DFT results

Formula, Space group, System, Theory, Result, lab value
Cd1 Ga4 Sb4 Te1, "Imm2, No. 44", -, r2SCAN, average volume per atom 30 A^3/atom, -
Al1 K1 S1 Se1, "Cc, No. 9", -, PBE, ΔEf -1.2 eV per atom, -
B1 Ba1 Cu1 La1 O5, "P4bm, No. 100", -, r2SCAN, maximum magnetic moment on an individual atom 0.51 Bohr magnetons; magnetization 0.00 T, -
Br4 Ti1 V1, "P2/m, No. 10", -, r2SCAN+U+rVV10, calculated density 4.39 g cm⁻³; E_hull (compound itself excluded from the hull) 1 meV atom⁻¹, -
cubic Laves phase GdPt₂, -, -, r2SCAN, ΔEf -1.1 eV per atom, "formation enthalpy -299.9 kJ/mol (powder, direct synthesis calorimetry)"
Sb1 Sc2, "P4/nmm, No. 129", -, r2SCAN, ΔEf -0.9 eV per atom, -
Cu1 Pd1 Pt1 S3, "P-4m2, No. 115", -, r2SCAN, ΔEf -0.4 eV per atom, -
Ni2 O6 Ru1 Sc1, "R3, No. 146", transition: Curie, "r2SCAN linear response, Monte Carlo", Curie temperature from linear response 466 K, -
LuBiF6, P-6m2, -, HSE06, computed E_gap 7.0 eV, -
LaAcBiI5, C2/m, -, HSE06, computed E_gap 1.2 eV, -
lithium antimonate, "R3c, No. 161", -, HSE06, "computed smallest direct band-gap energy Eg,dir 3.89 eV", -
Be1 Na2 S4 Sn1, "I-4, No. 82", -, r2SCAN+rVV10, calculated density 2.85 g cm⁻³; E_hull (compound itself excluded from the hull) 57 meV atom⁻¹; cohesive energy 3.78 eV per atom, -
Ga1 Ru1 U1, "P-62m, No. 189", -, r2SCAN, average volume per atom 18 A^3/atom, -
potassium tetrafluoroaluminate, "P4/mbm, No. 127", -, r2SCAN+rVV10, calculated density 3.09 g cm⁻³; E_hull (compound itself excluded from the hull) -17 meV atom⁻¹; cohesive energy 5.06 eV per atom, -
CaU2O6, P-3m1, -, r2SCAN, average volume per atom 13 A^3/atom, -
Na₃VO₄·3H₂O, "R3, No. 146", -, r2SCAN+U+rVV10, calculated density 2.54 g cm⁻³; E_hull (compound itself excluded from the hull) -31 meV atom⁻¹, -
CaLaCo4Zn6, Cmmm, -, r2SCAN, maximum magnetic moment on an individual atom 1.60 Bohr magnetons; magnetization 0.00 T; Fermi-level spin polarization magnitude 0.0 %; energy by which FM order is favored over the best competing order -21 meV per magnetic atom, -
S3 Th1 V1, "Pnma, No. 62", -, r2SCAN, average volume per atom 20 A^3/atom, -
Ag3 Bi1 Cl6, "C2/m, No. 12", -, r2SCAN, calculated density 4.86 g cm⁻³; E_hull (compound itself excluded from the hull) 27 meV atom⁻¹; cohesive energy 2.69 eV per atom, -
K2 O8 Rb1 Tb1 V2, "P-3m1, No. 164", -, r2SCAN+rVV10, ΔEf -2.8 eV per atom, -
Ca1 Fe1 O2, "I4₁/amd, No. 141", -, r2SCAN+U, transport spin polarization for the optimal current direction 0.0 %; maximum altermagnetic spin splitting 0.00 eV; mean altermagnetic spin-splitting energy ⟨ΔE⟩ 0.000 eV; energy by which the lowest altermagnetic ordering is favored over its best non-AM competitor -1.1 meV per magnetic atom, -
Ge3 La1 Os4 Ta1, "I4mm, No. 107", -, r2SCAN, shear modulus of elasticity 87.7 GPa; elastic modulus 227 GPa, -
Ba3Mn2Fe2O8, P1, -, "a learned potential, which relaxed it where DFT didn't", MLIP equilibrium volume V0 17.21 A^3/atom; E_form (relaxed and evaluated with an ML potential) -2.290 eV per atom; energy above hull (E_hull) from relaxation with only a machine learning interatomic potential 71 meV atom⁻¹, -
Ba1 O6 Pa1 U1, "P2₁2₁2₁, No. 19", -, r2SCAN+U, average volume per atom 17 A^3/atom, -
B2 Ni2 Sc1, "I4/mmm, No. 139", -, r2SCAN, average volume per atom 10 A^3/atom, -
beta-BaZn₂As₂, "I4/mmm, No. 139", -, LAK, computed LAK band gap 0.14 eV, "band gap 0.23 eV (tetragonal ThCr2Si2-type (beta), ceramic, four-probe dc conductivity)"
BeMnSiO4, Pc, -, PBE, net magnetization 0.0 μB per atom, -
RbPbBr3, Pnma, -, r2SCAN+rVV10, net magnetization 0.0 μB per atom, -
C₃H₃S₂I, "Cmcm, No. 63", -, r2SCAN+D4, ΔEf 0.1 eV per atom, -
B1 C3 K2 N3, "Fdd2, No. 43", -, r2SCAN, ΔEf -0.3 eV per atom, -
orthorhombic lithium magnesium nitride, -, -, r2SCANh, net magnetization 0.0 μB per atom, -
VBeSi, P63/mmc, -, r2SCAN, average volume per atom 11 A^3/atom, -